DFT results

| compound | symmetry | case | method | remark | result | experiment |
|---|---|---|---|---|---|---|
| SrZn | Pnma | (001) face, thickness t = 12.4 Å | r²SCAN | - | work function 2.71 eV | - |
| Cs$_4$Na$_2$Li$_2$Te$_3$Se | Fmm2 | - | GGA-PBEsol | - | hole mass (harmonic mean over directions) 0.813 m_e; shear modulus (Hill average) 8.52 GPa; Young's modulus (Hill average) 21.95 GPa; highest zone-centre vibration of the computed cell 260.4 cm⁻¹; energy of mixing from Cs2NaLiTe2 and Cs2NaLiSe2 in the P-4m2 structure 7.127 meV/atom; Poisson's ratio (Hill average) 0.289 | - |
| 1T-titanium ditelluride | - | - | r2SCAN+D3(BJ) | - | volume 27.0 Å³/atom | volume = 26.76 Å³/atom (diffraction) |
| Mg$_2$YAu | Cmcm | (100) face, thickness t = 10.9 Å | GGA-PBEsol | - | work function 3.61 eV | - |
| Mg$_4$NiPtS$_8$ | C2/m | - | r²SCAN | - | energy of formation -0.97 eV/atom | - |
| Pd$_3$Bi$_2$MnO$_8$ | P$\bar{1}$ | substitutional antimony impurity at the bismuth site (Sb$_{\mathrm{Bi}}$), on 1 of 4 sublattice sites | r²SCAN | - | density of states within about 0.4 eV of the Fermi level 0.156 states/eV per atom; spin polarisation near the Fermi level 20.30 %; net spin moment of the cell 6.028 μB; largest spin moment on one atom 2.807 μB | - |
| CaHf3Pd12 | P4/mmm | W substituting for Hf (site 1 of 2), 1 in 6 | PET-OMat-S (machine-learned potential) | - | substitution energy 3.91 eV | - |
| Nb7V | I4/mmm | neutral V vacancy, 32-atom cell | HSE | - | density of states within about 0.4 eV of the Fermi level 1.169 states/eV per atom | - |
| Pt$_5$SnP | P4/mmm | substitutional palladium impurity at the platinum site (Pd$_{\mathrm{Pt}}$) (11-fold site), on 1 of 20 sublattice sites | r²SCAN | - | substitution energy -0.27 eV | - |
| layered perovskite potassium tetrafluorozincate | - | - | r2SCANh | - | calculated widest gap near the Fermi level 6.275 eV; calculated gap between filled and empty levels 6.275 eV | - |
| FeNi2GeO6 | R3 | neutral Ge vacancy, 40-atom cell | PBEsol+DMFT | - | largest lasting moment of a d shell in the paramagnet 4.701 μB; largest instantaneous moment of a d shell 4.731 μB | - |
| Zn8AgSe9 | Cm | middle pair | LDA | doubtful: it includes the strain energy of another functional's geometry | interaction energy of the pair (negative for attraction) -0.045 eV | - |